{"compound": "A15 trivanadium silicide", "space_group": "Pm-3n", "observed": "density = 5.7 g/cm³ (298 K)", "method": "r2SCAN meta-GGA", "crystal density [g/cm³]": 5.87, "atomisation energy per atom [eV atom⁻¹]": 5.18, "density of states at the Fermi level [per eV per atom]": 1.21}
{"compound": "PtTe2", "space_group": "P-3m1", "method": "r²SCAN+rVV10", "transport spin polarisation P_t (negative for minority spin) [%]": 0.0, "Fermi velocity (RMS average) [10⁵ m/s]": 6.25, "lowest plasma frequency ω_p along any direction [eV]": 3.94, "ρλ [10⁻¹⁶ Ω m²]": 20.0, "ρλ along the best axis [10⁻¹⁶ Ω m²]": 19.8, "resistivity–mean free path product along the least favorable axis [10⁻¹⁶ Ω m²]": 20.2}
{"compound": "SrLiSb", "space_group": "P-6m2", "observed": "SrLiSb (Pnma): volume = 27.29 Å³/atom (diffraction)", "method": "r²SCAN+rVV10", "cell volume per atom [Å³/atom]": 28}
{"compound": "SnLiN", "space_group": "R-3m", "method": "r2SCAN meta-GGA", "crystal density [g/cm³]": 5.18, "energy relative to competing phases [meV atom⁻¹]": 99, "atomisation energy per atom [eV atom⁻¹]": 3.40}
{"compound": "Al2PtLi", "space_group": "Fm-3m", "method": "r2SCAN meta-GGA", "300 K resistivity of 8-nm-wide square nanowires calculated with the r²SCAN functional [micro-ohm cm]": 17.5}
{"compound": "Tl3Hg8Sr3Te2", "space_group": "R-3m", "method": "r²SCAN+rVV10", "magnetization M [Bohr magnetons per atom]": 0.0}
{"compound": "PdBaH2", "space_group": "I4/mcm", "method": "DFT (PBEsol)", "computed bandgap [eV]": 0.0}
{"compound": "LaTeCl", "space_group": "P4/nmm", "method": "a calculation of effective masses (r²SCAN on HSE06+D3's structure, without spin-orbit coupling)", "hole effective mass in the lightest direction [m_e]": 0.64, "highest hole effective mass in any crystal direction [m_e]": 1.14, "energy separation between the highest and second-highest valence bands at the VBM k-point [eV]": 0.07, "minimum energy separation to the next conduction band for states near the CBM [eV]": 1.06, "minimum splitting between the top two valence bands near the VBM [eV]": 0.00}
{"compound": "Mg6Ta2SiC", "space_group": "P3m1", "method": "r2SCAN meta-GGA", "enthalpy of formation [eV atom⁻¹]": -0.1}
{"compound": "NbGa3Ra3Si2O14", "space_group": "C2", "method": "r²SCAN, of the electrons alone, at long wavelengths", "optical refractive index": 1.856, "Δn": 0.054}
{"compound": "GeOS", "space_group": "Cmc21", "method": "r²SCAN+rVV10", "energy relative to competing phases [meV atom⁻¹]": 67}
{"compound": "indium(III) selenide (In2Se3)", "space_group": "C2", "observed": "In2Se3 (α): band gap = 1.2 eV", "method": "HSE06+D3", "computed bandgap [eV]": 1.1}
{"compound": "SnCrCs2Cl6", "space_group": "P4/mmm", "method": "r²SCAN+rVV10", "crystal density [g/cm³]": 3.70, "atomisation energy per atom [eV atom⁻¹]": 3.44, "density of states at the Fermi level [per eV per atom]": 0.166}
{"compound": "Th3LaC3N", "space_group": "Pm-3m", "method": "DFT (PBE)", "crystal density [g/cm³]": 9.73, "energy relative to competing phases [meV atom⁻¹]": 104, "atomisation energy per atom [eV atom⁻¹]": 6.96, "density of states at the Fermi level [per eV per atom]": 0.33}
{"compound": "Sr3H3I2Br", "space_group": "P4/nmm", "method": "r²SCAN+rVV10", "magnetization M [Bohr magnetons per atom]": 0.0}
{"compound": "GaAsO4", "space_group": "I-4", "method": "a calculation of effective masses (r²SCAN on HSE06's structure, without spin-orbit coupling)", "hole effective mass in the lightest direction [m_e]": 8.85, "highest hole effective mass in any crystal direction [m_e]": 10.01, "energy separation between the highest and second-highest valence bands at the VBM k-point [eV]": 0.24, "minimum same-k energy spacing from the lowest conduction band to the next near the conduction band minimum in r²SCAN [eV]": 4.45, "minimum splitting between the top two valence bands near the VBM [eV]": 0.00}
{"compound": "TaTe4I", "space_group": "P-1", "method": "r²SCAN+D4", "cell volume per atom [Å³/atom]": 33}
{"compound": "PbTl4Te3", "space_group": "I4/mcm", "observed": "volume = 31.96 Å³/atom (diffraction)", "method": "r²SCAN+rVV10", "cell volume per atom [Å³/atom]": 32}
{"compound": "KH2SI", "space_group": "Pmma", "method": "rev-vdW-DF2", "magnetization M [Bohr magnetons per atom]": 0.0}
{"compound": "Cd3Li5", "space_group": "P63/mcm", "method": "r²SCAN+rVV10", "enthalpy of formation [eV atom⁻¹]": -0.1}
{"compound": "MgBaTe2", "space_group": "Pmc21", "method": "r²SCAN+rVV10", "enthalpy of formation [eV atom⁻¹]": -1.4}
{"compound": "TaCaCsO4", "space_group": "R-3", "system": "gap: HSE06, wavelength: 589, thickness: 500", "method": "r²SCAN with independent particles and HSE06's gap", "independent-particle electronic dielectric constant": 2.87}
{"compound": "CsGe2SiP3", "space_group": "Pmc21", "method": "r²SCAN+rVV10", "cell volume per atom [Å³/atom]": 27}
{"compound": "ZnBaSi", "space_group": "P63/mmc", "method": "r²SCAN+rVV10", "crystal density [g/cm³]": 4.82, "energy relative to competing phases [meV atom⁻¹]": -23, "atomisation energy per atom [eV atom⁻¹]": 3.38, "density of states at the Fermi level [per eV per atom]": 0.22}